Calculations on ZnTeO4 (P4/m) with r²SCAN yield a cell volume per atom of 14.0 Å^3/atom.

Calculations on Li3Cd3Ga2Nb4O8 (P-3m1) with r²SCAN yield a cell volume per atom of 12.6 Å^3/atom.

Calculations on Na3C26(BH4)2 (P3) with r2SCAN+rVV10 yield a cell volume per atom of 9.5 Å^3/atom.

Calculations on Na3Zn4InF12 (Pmc21) with r2SCAN+rVV10 yield a cell volume per atom of 12.0 Å^3/atom.

With r²SCAN, we obtain for Lu2Mn3O6 (P-1) a cell volume per atom of 13.0 Å^3/atom.

As measured, Ta (P-421m) has a volume of 18.44 Å³/atom (295 K, diffraction). Calculations on tantalum (Ta) (P2/m) (NM calculation) with r²SCAN yield a cell volume per atom of 18.2 Å^3/atom.

Calculations on Mn2Fe3Sb4 (P42/m) with GGA-PBEsol yield a cell volume per atom of 17.6 Å^3/atom.

Calculations on TlMg6Zn7Te7Se7 (R3) with r²SCAN yield a cell volume per atom of 28.2 Å^3/atom.

With r2SCAN+D4, we obtain for Bi6MoO9Cl6 (P21/m) a cell volume per atom of 17.7 Å^3/atom.

Calculations on CaMo3Se4 (P-1) with r²SCAN yield a cell volume per atom of 22.8 Å^3/atom.

Calculations on ordered BeGe0.5Si0.5As2 (Pc) with HSE yield a cell volume per atom of 19.3 Å^3/atom.

Calculations on Ga12O17 (C2/m) with r²SCAN yield a cell volume per atom of 11.5 Å^3/atom.